Computed values

r²SCAN+rVV10, averaged at 300 K run on zirconium tin fluoride ZrSnF6 in P2/c finished: average effective mass of holes = 1.65 m₀
r2SCAN meta-GGA run on protactinium germanide Pa3Ge in Pm-3m finished: ρ = 14.19 g/cm³, signed distance to the hull of all other phases (positive above) = 21 meV per atom, atomisation energy per atom = 6.07 eV atom⁻¹, DOS(E_F) = 1.87 per eV per atom
vdW-DF3-opt2 run on Ba2Ga in I4/mmm finished: ΔE_f = -0.32 eV atom⁻¹
r2SCAN meta-GGA run on L21 ScCu2Ga finished: magnetic moment per atom = 0.00 μB/atom
HSE06 hybrid DFT run on CuHgSeCl in Pbam finished: calculated lowest direct bandgap = 1.59 eV, bandgap calculated with spin–orbit coupling (SOC) = 1.61 eV
DD-RSH-CAM with spin-orbit coupling run on Hf(CN2)2 in Pbcn finished: calculated energy band gap = 5.26 eV
r2SCAN meta-GGA run on intermetallic Fe4Ni3 in I4/mmm finished: elastic shear modulus = 61 GPa, tensile modulus = 165 GPa
isotropic Eliashberg theory in r²SCAN run on scandium zinc sulfide Sc2ZnS in R-3m, spin-orbit: if heavy finished: superconducting critical temperature T_c (isotropic Migdal–Eliashberg, r2SCAN, with any spin–orbit coupling correction) = 0.4 K
r²SCAN, for the best-conducting or the mean polarisation run on Sr2PtZn3 in Cm (remark: above a zero of ε1 at 6.91 eV that is too damped to count) finished: energy of the lowest-lying plasmon mode for the most conducting or the mean polarization = 10.65 eV
rev-vdW-DF2 run on titanium telluride TiTe5 in Cmcm finished: ΔE_f = -0.35 eV atom⁻¹
r²SCAN+rVV10 run on AlSiTe3 in P-31m finished: total (electronic + ionic) dielectric constant = 13.3
r2SCAN meta-GGA run on La3As2Cl in Immm, (001) surface finished: specific surface energy = 0.80 J m-2
Boltzmann equation in r²SCAN, with Na's mass set to 6.9 run on ilmenite-type NaNbO3, temperature: 300, mass of: Na, mass: 6.9 finished: Tr(κ_ph)/3 at T = 300 K from the phonon Boltzmann equation at the r2SCAN level, with one atomic species assigned a different mass = 6.05 W/(m K), phonon thermal conductivity κ_ph in the highest-κ direction at 300 K, from the Boltzmann equation with r2SCAN and a modified mass for one element = 7.45 W/(m K), lowest directional κ_L at 300 K (r2SCAN, phonon BTE, mass of one element altered) = 3.25 W/(m K), ratio of κ_ph along the most conductive direction to that along the least conductive at 300 K with one element assigned a different mass (Boltzmann transport, r²SCAN meta-GGA) = 2.29, isotopically pure average lattice thermal conductivity at 300 K (r2SCAN, BTE, one element's mass changed) = 6.05 W/(m K), mean fractional linewidth ⟨Γ/ω⟩ at T = 300 K from the phonon BTE (r2SCAN, one element assigned a different mass) = 2.64 %
r²SCAN+rVV10 run on barium tin telluride Ba2SnTe3 in C2/m finished: elastic shear modulus = 19 GPa, tensile modulus = 48 GPa
r2SCAN meta-GGA run on intermetallic ScReAl in Imma finished: ΔE_f = -0.47 eV atom⁻¹
r²SCAN+rVV10 run on silver aluminum telluride AgAlTe2 in Ibam finished: mean atomic volume = 29.0 Å³ per atom; vs experiment: AgAlTe2 (I-42d): volume = 29.31 Å³/atom (diffraction)
linear response in r²SCAN run on niobium molybdenum carbide NbMoC in Fdd2 finished: electron-phonon mass enhancement parameter λ = 0.47
r2SCAN meta-GGA run on zircon-type LuVO4 in I41/amd finished: mean atomic volume = 12.8 Å³ per atom; vs experiment: volume = 12.80 Å³/atom (298 K, diffraction)
r2SCAN meta-GGA run on magnesium zinc telluride MgZn2Te3 in Imm2, (100) surface plane finished: specific surface energy = 0.33 J m-2
Meep, on r²SCAN with the gap of HSE06 run on strontium gallium tantalum oxide SrGaTaO5 in C2/c finished: WGP ER (λ = 193 nm) = 30.2 dB, wire-grid polarizer transmittance at 193 nm = 14 %
r2SCAN meta-GGA run on tungsten molybdenum boride WMoB2 in Amm2 finished: ρ = 12.13 g/cm³, signed distance to the hull of all other phases (positive above) = 13 meV per atom, atomisation energy per atom = 6.94 eV atom⁻¹, DOS(E_F) = 0.40 per eV per atom
r²SCAN+rVV10 run on Mg4CdTe5 in I-4, temperature: 300 finished: κ_L,c(300 K) from DFT (r2SCAN) + phonon BTE = 5.50 W/(m K)
Boltzmann equation in the hybrid HSE06 run on Mg2NF in I41/amd finished: κ_C/(κ_P + κ_C) at 300 K (phonon BTE, HSE06) = 3.61 %, ratio of maximum to minimum directional lattice thermal conductivity at 300 K from the Boltzmann transport equation with HSE06 = 1.39, lowest directional lattice thermal conductivity at 300 K from the Boltzmann transport equation with HSE06 = 12.00 W/(m K), mean phonon Γ/ω (HSE06, 300 K) = 2.0 %, orientation-averaged phonon thermal conductivity at 300 K calculated with the HSE06 hybrid functional = 15.11 W/(m K)
G0W0 from r²SCAN run on Sc2SbS in Pnma finished: hot-electron lifetime at 2 eV (G0W0) = 2.6 fs, electron λ_inel (2 eV, G₀W₀) = 0.33 nm, electron λ_inel (5 eV, G₀W₀) = 0.5 nm, G0W0 quasiparticle lifetime of holes 2 eV below the Fermi level = 10.8 fs, inelastic mean free path (IMFP) of 2 eV holes from G₀W₀ = 3.3 nm